Compound, Space group, System, Theory, Remark, Result, experimental value
scandium indium nitride (ScInN2), "R-3m, rhombohedral", -, DFT (PBE), -, average volume per atom 12.2 Å3/atom, -
gallium sulfide (GaS), "R-3m, rhombohedral", "two-dimensional crystal, 4 monolayers", PBE+D3(BJ), -, calculated smallest direct gap 1.674 eV, "GaS (3-layer polytype, R-3m): band gap = 2.55 eV (film, room-temperature photoluminescence)"
cubic AlN(110) surface, "F-43m, cubic", 4.6 Å slab, DFT (r2SCAN), doubtful: it includes the strain energy of another functional's geometry, surface energy σ 2.63 J m⁻², -
zincblende SiGe(110) surface, "F-43m, cubic", "film thickness: 9.9 Å, termination: H", DFT (PBEsol), -, EA 3.50 eV, -
cobalt nickel silicide (CoNi2Si6), "Immm, orthorhombic", "As(Si) center (next to 2 Co and 2 Ni), substituted fraction x = 1/24", DFT (PBEsol), -, electronic DOS in a window of about ±0.4 eV centered on the Fermi energy 0.200 states/eV per atom, -
HgGaAlO4, R3m, -, DFT (PBEsol), doubtful, hole effective mass (harmonic mean over directions) 0.770 m0, -
CdHgSSe(11-20) surface, "R3m, rhombohedral", 8.5 Å slab, Stillinger-Weber (force field), -, surface energy σ 0.72 J m⁻², -
sinoite (Si2N2O), -, "(010) slab, 11.1 Å slab", hybrid DFT (HSE06), -, calculated energy gap 4.47 eV, -
orthorhombic PtSi(100) surface, -, 11.3 Å slab, DFT (PBE), -, work function φ 4.95 eV, PtSi (Pnma): work function = 4.97 eV
Ga4AlP4As, "Imm2, orthorhombic", -, DFT (PBEsol), -, B_0 82 GPa, -
cobalt sulfide (Co3S4), "Fd-3m, cubic", "Te(S) center, 12.5% Te doping", vdW-DF-cx, -, electronic DOS in a window of about ±0.4 eV centered on the Fermi energy 0.577 states/eV per atom, -
Si7C, "P-43m, cubic", -, DFT (PBE), doubtful: it includes the strain energy of another functional's geometry, formation enthalpy 0.17 eV atom⁻¹, -